Simulation summary

formula & symmetry & case & theory & result & expt. \\
\hline
CsOsO3F3 & R3 & - & r2SCAN+rVV10 & energy of formation -1.89 eV/atom & - \\
Cs4SnF6 & Cm & - & rVV10 & energy of formation -2.73 eV/atom & - \\
CoCr2O5 & C2/c & - & DFT (PBE) & volume 9.6 Å³/atom & - \\
CsNaTe & P4/nmm & - & r2SCAN meta-GGA & net moment 0.00 μB/atom & - \\
K2CaSiO4 & I-4 & - & r2SCAN meta-GGA & density 2.65 g/cm³; energy above competing phases 43 meV/atom; cohesive energy 5.15 eV/atom & - \\
CsH2PO4 & P21 & - & DFT (PBE) & energy of formation -1.83 eV/atom & CsH2PO4 (P21/m): formation enthalpy -374 kcal/mol (298 K) \\
CdReF6 & P4/m & - & r2SCAN meta-GGA & density 4.95 g/cm³; cohesive energy 4.03 eV/atom & - \\
SrAg3O4 & Pm-3n & - & r2SCANh & energy of formation -0.89 eV/atom & - \\
ScMn2Al3 & Pmmm & - & r2SCAN meta-GGA & energy of formation -0.34 eV/atom & - \\
potassium aluminum sulfate & P-3 & - & r2SCAN meta-GGA & calculated least direct gap 7.06 eV & - \\
LiCaIr & F-43m & - & HSE06 hybrid DFT & calculated band gap 0.60 eV & - \\
LaRuSi3 & I4mm & - & DFT (PBE) & net moment 0.00 μB/atom & - \\
TeOF2 & P21 & - & r2SCAN meta-GGA & electronic permittivity by r2SCAN 3.10 & - \\
rubidium strontium fluoride & R-3 & - & HSE06 hybrid DFT & calculated least direct gap 8.02 eV & - \\
hydrogen hexatitanate & C2/m & - & r2SCAN+rVV10 & volume 11.9 Å³/atom & - \\
Tl2NiMnCl6 & P4/mmm & - & r2SCAN+U+rVV10 fit to orders, Monte Carlo & Néel temperature by the fit to orders 248 K & - \\
GdLuAsS & R3m & - & r2SCAN meta-GGA & shear modulus 59 GPa; Young's modulus 144 GPa & - \\
Y6Fe16Co7 & Fm-3m & - & r2SCAN meta-GGA & energy of formation -0.10 eV/atom & - \\
silver sulfide & Cmcm & - & HSEsol & energy of formation -0.12 eV/atom & Ag2S (α): formation enthalpy -32 kJ/mol (298 K) \\
Ag2SnSbSe4 & R-3m & - & r2SCAN meta-GGA & bulk modulus 65 GPa & - \\
LiAlSi2O6 & Ibam & temperature: 1200 & PET-MAD corrected by r2SCAN, by classical dynamics at 300 K & linear thermal expansion at 300 K in dynamics under a potential corrected by DFT 9.8 10⁻⁶/K & - \\
Hg4OF6 & Fd-3m & - & r2SCAN meta-GGA & volume 15.4 Å³/atom & Hg4OF6 (P63mc): volume 14.19 Å³/atom (diffraction) \\
BiAlTe3 & R3m & - & r2SCAN+rVV10 & density 6.02 g/cm³; energy above competing phases 55 meV/atom; cohesive energy 3.10 eV/atom & - \\
K2HgTe & Fm-3m & - & r2SCAN meta-GGA & density 4.73 g/cm³; energy above competing phases 6 meV/atom; cohesive energy 2.02 eV/atom & - \\